{"formula": "MnGa", "case": "(110) film, about 9 Å thick ({100} on the underlying cubic axes), with Sn for the outermost Ga", "xc": "revPBE", "total magnetic moment per atom [μB/atom]": 1.26}
{"formula": "chromium silicon tritelluride", "sg": "R-3, #148", "xc": "r2SCAN+rVV10", "total magnetic moment per atom [μB/atom]": 0.60, "lab value": "saturation moment per atom = 0.56 μB (single crystal, 2 K, vibrating sample magnetometry)"}
{"formula": "CoAgCu", "sg": "P3m1, #156", "case": "(11-20)-oriented surface, 5.3 Å slab", "xc": "r²SCAN", "remark": "not the ground state", "total magnetic moment per atom [μB/atom]": 0.62}
{"formula": "HoS", "sg": "Fm-3m", "case": "(110) surface, 3.9 Å film", "xc": "PBEsol", "total magnetic moment per atom [μB/atom]": 1.59}